InZrHf2 (P4/mmm, tetragonal) by optB88-vdW -> volume per atom 22.5 Å3/atom
sodium fluoride (I4/mmm, tetragonal) by vdW-DF2 -> volume per atom 16.1 Å3/atom; vs experiment: NaF (Fm-3m): volume 12.44 Å³/atom (303 K, diffraction)
Sn2CaS3 (P-3m1, trigonal) by HSE06 -> volume per atom 24.4 Å3/atom
NiLaBN (P4/nmm, tetragonal) by r2SCAN -> volume per atom 13.0 Å3/atom; vs experiment: volume 13.29 Å³/atom (diffraction)
TaBe (Cmcm, orthorhombic) by r2SCAN -> volume per atom 13.0 Å3/atom
Al2PtCu (Cmmm, orthorhombic) by MACE-MPA-0 (machine-learned potential) -> volume per atom 13.9 Å3/atom
Sn4Hg2Se5Te (P3m1, trigonal) by PBEsol -> volume per atom 25.8 Å3/atom
lithium hydride (R3m, rhombohedral), -4.5% (0001) biaxial strain by PBEsol -> volume per atom 7.3 Å3/atom; vs experiment: unstrained LiH (Fm-3m): volume 8.45 Å³/atom (diffraction)
wurtzite-kesterite ZnAg2SiS4, +3% (010) biaxial strain by LDA -> volume per atom 20.1 Å3/atom
AlPt2MgCa (I-4m2, tetragonal) by mBEEF -> volume per atom 19.4 Å3/atom
bromellite (beryllium oxide), +2% (10-10) biaxial strain by rMS-RPBEl -> volume per atom 7.3 Å3/atom; vs experiment: unstrained BeO (P63mc): volume 6.90 Å³/atom (diffraction)
AlGa2As3 (F222, orthorhombic) by PET-MAD-S 1.6 (machine-learned potential) -> volume per atom 18.6 Å3/atom